{"formula": "InB5N3P3", "sg": "P3m1, trigonal", "xc": "rev-vdW-DF2", "volume [Å3/atom]": 11.7}
{"formula": "Cd3SnSe4", "sg": "Cmmm", "xc": "GGA-PBEsol", "volume [Å3/atom]": 23.3}
{"formula": "Rb2Ni2Ge2O7", "sg": "P-31m, trigonal", "xc": "PBE+U", "volume [Å3/atom]": 13.0}
{"formula": "CsCl-type MnZn", "xc": "SevenNet-0 (machine-learned potential)", "volume [Å3/atom]": 13.6, "lab value": "volume = 14.47 Å³/atom (diffraction)"}
{"formula": "PdWS3Se", "sg": "P3m1, trigonal", "case": "at 3 GPa", "xc": "rev-vdW-DF2", "volume [Å3/atom]": 17.9}
{"formula": "CdCoF4", "sg": "Cmmm, orthorhombic", "xc": "PBE+U", "volume [Å3/atom]": 14.0}
{"formula": "zinc selenate", "sg": "Cmcm, orthorhombic", "xc": "PET-OMat-S (machine-learned potential)", "volume [Å3/atom]": 12.9}
{"formula": "Sn4Ge2Se3Te3", "sg": "P2/m, monoclinic", "case": "at 4 GPa", "xc": "PET-OMat-S (machine-learned potential)", "volume [Å3/atom]": 26.5}
{"formula": "8H-carborundum", "xc": "PET-OMAD-S (machine-learned potential)", "volume [Å3/atom]": 10.3, "lab value": "volume = 10.34 Å³/atom (8-layer polytype, diffraction)"}
{"formula": "BePb3S3Se", "sg": "R3m, rhombohedral", "xc": "GGA-PBEsol", "volume [Å3/atom]": 27.5}
{"formula": "Mn2Cu2GeSb", "sg": "Pmm2, orthorhombic", "case": "-1% biaxial strain in the (100) plane", "xc": "PET-OMat-S (machine-learned potential)", "volume [Å3/atom]": 15.5}
{"formula": "delta2-molybdenum mononitride", "xc": "GGA-PBEsol", "volume [Å3/atom]": 9.8, "lab value": "MoN (P63mc): volume = 10.01 Å³/atom (diffraction)"}
{"formula": "Na2PdF6", "sg": "Fm-3m, cubic", "xc": "GGA-PBEsol", "volume [Å3/atom]": 13.4}
{"formula": "SrSn2As2", "sg": "R-3m, rhombohedral", "case": "-1.6% biaxial strain in the (0001) plane", "xc": "GGA-PBEsol", "volume [Å3/atom]": 26.7, "lab value": "unstrained SrSn2As2 (R-3m): volume = 27.27 Å³/atom (diffraction)"}
{"formula": "Sn4GeSi3", "sg": "R3m, rhombohedral", "case": "+1% biaxial strain in the (0001) plane", "xc": "PET-OMat-S (machine-learned potential)", "volume [Å3/atom]": 28.6}
{"formula": "HfZrNb3CN4", "sg": "Imm2", "case": "-1% biaxial strain in the (001) plane", "xc": "PET-OMAD-S (machine-learned potential)", "volume [Å3/atom]": 11.0}
{"formula": "ReW2O9", "sg": "P-3m1", "case": "-1% uniaxial strain along [11-20]", "xc": "DFT-LDA", "volume [Å3/atom]": 13.4}
{"formula": "AgO2", "sg": "Fd-3m, cubic", "xc": "WC", "volume [Å3/atom]": 15.0}
{"formula": "Pt", "sg": "Fm-3m", "xc": "r²SCAN", "volume [Å3/atom]": 15.3, "lab value": "volume = 15.08 Å³/atom (diffraction)"}
{"formula": "YTiAl2O6", "sg": "I-42m, tetragonal", "xc": "GGA-PBE", "volume [Å3/atom]": 9.8}
{"formula": "ZrS2", "sg": "Pca21", "case": "+0.75% uniaxial strain along [100]", "xc": "PET-OMAD-S (machine-learned potential)", "volume [Å3/atom]": 19.5}
{"formula": "NaV6O15", "sg": "Cm, monoclinic", "xc": "PBE+U", "volume [Å3/atom]": 12.7}
{"formula": "Cu6TaNbTe8", "sg": "P-42m, tetragonal", "case": "+0.8% biaxial strain in the (110) plane", "xc": "GGA-PBEsol", "volume [Å3/atom]": 25.4}
{"formula": "Ti4Pt3NiSi8", "sg": "Pm, monoclinic", "xc": "GGA-PBE", "volume [Å3/atom]": 15.4}